DFT results

We ran rVV10 on InF in I4/mmm (remark: without LO-TO splitting) and found that its highest zone-center phonon is 266 cm⁻¹. When Hf3PtS3Se5 in P3m1, No. 156 is calculated with r2SCAN+rVV10, the electron effective mass is 0.58 electron masses. We ran PET-OMAD-S (machine-learned potential) on CdCsP in P-6m2, No. 187 and found that its lowest optical phonon at the zone centre (negative if imaginary) is 59.87 cm⁻¹. We ran LAK on Pb3Sn in Pm-3m, No. 221 and found that its density of states within about 0.4 eV of the Fermi level is 0.509 states/eV per atom, its shear modulus (Hill average) is 8.77 GPa, its Young's modulus (Hill average) is 24.17 GPa, its Poisson's ratio (Hill average) is 0.378 and its longitudinal speed of sound in a polycrystal is 2.219 km/s. When Ba4PoTe3 in Pm-3m is calculated with DFT-HSE06, the longitudinal speed of sound in a polycrystal is 3.129 km/s, the transverse speed of sound in a polycrystal is 1.793 km/s and the elastic Debye temperature is 167.5 K. When rhombohedral bismuth iron oxide is calculated with DFT-r2SCAN, the volume is 12.4 Å³ per atom. Experimentally, it has a volume of 12.46 Å³/atom (298 K, diffraction). We ran DFT-PBEsol on F2LiO4Sb3 in Amm2, No. 38 and found that its lowest optical phonon at the zone centre (negative if imaginary) is -109.3 cm⁻¹, its mean electronic relative permittivity is 4.244 and its long-wavelength refractive index (mean over directions) is 2.060. We ran PET-OMat-S (machine-learned potential) on Rh2TaW3 in Cmmm, No. 65 and found that its bulk modulus is 263 GPa. We ran GW (G₀W₀@r2SCAN) on Ga2SSe in P2/m, No. 10 and found that its computed band gap is 2.51 eV. We ran DFT (LDA) on In2GaAl2Sb5 in R3m (at 0.5 GPa) and found that its volume is 30.1 Å³ per atom. We ran DFT-HSE06 on BeHg3Mg2Se3Te3 in Cm, No. 8 and found that its volume is 29.0 Å³ per atom. When MoNbV4 in I-4m2, No. 119 is calculated with DFT-r2SCAN, the density of states within about 0.4 eV of the Fermi level is 0.772 states/eV per atom, the highest zone-centre vibration of the computed cell is 406.1 cm⁻¹ and the energy of mixing from NbV2 and MoV2 in the Fd-3m structure is -32.91 meV/atom. We ran DFT-r2SCAN on chalcopyrite AlGaN2 and found that its formation energy is -1.17 eV per atom. When Cs4Cu4SeTe3 in Cm, No. 8 (under uniaxial strain of -1.5% in the [100] direction) is calculated with DD-r2SCANH, the computed band gap is 3.35 eV. When PbSiSn2 in P3m1, No. 156 (external pressure of 1.5 GPa) is calculated with PET-MAD-S 1.6 (machine-learned potential), the lowest optical phonon at the zone centre (negative if imaginary) is 21.84 cm⁻¹. We ran DFT-r2SCAN on GaAl2P2As in P3m1 (+2% uniaxial strain along [11-20]) (remark: without LO-TO splitting) and found that its highest zone-center phonon is 439 cm⁻¹. We ran optB86b-vdW+U+SOC on gadolinium orthovanadate in P4/nbm, No. 125 and found that its largest spin moment on one atom is 6.801 μB and its largest orbital moment on one atom, in size is 0.007 μB. When ZnSiN2 in R3m (+6.75% shear strain between [1-100] and [0001]) is calculated with DFT-r2SCAN, the mean distance to the nearest neighbour is 1.771 Å, the shortest distance from Zn to its first shell of neighbours is 1.930 Å and the longest distance from Zn to its first shell of neighbours is 2.118 Å. We ran DFT-HSE06 on BeS3Te2Zn4 in R3m, No. 160 (remark: without LO-TO splitting) and found that its highest zone-center phonon is 519 cm⁻¹. We ran DFT-r2SCAN on AlGaIn2Se4 in Cm, No. 8 and found that its hole mass (harmonic mean over directions) is 0.418 m_e and its energy of mixing from InAlSe2 and InGaSe2 in the Cm structure is 1.435 meV/atom. When Ru2CuAl3 in Cmmm (at 5 GPa) is calculated with DFT-r2SCAN (remark: without LO-TO splitting), the highest zone-center phonon is 409 cm⁻¹. We ran r2SCAN+D3(BJ)+SOC on brownmillerite-type In2O5Sr2 and found that its volume is 15.4 Å³ per atom. Experimentally, it has a volume of 15.46 Å³/atom (diffraction). When GaNb5 in Cmmm, No. 65 is calculated with DFT-PBEsol, the computed band gap is 0.00 eV. We ran DFT-HSE06 on CoAu2CuSn2 in Immm (remark: not the ground state; doubtful; without LO-TO splitting) and found that its highest zone-center phonon is 180 cm⁻¹.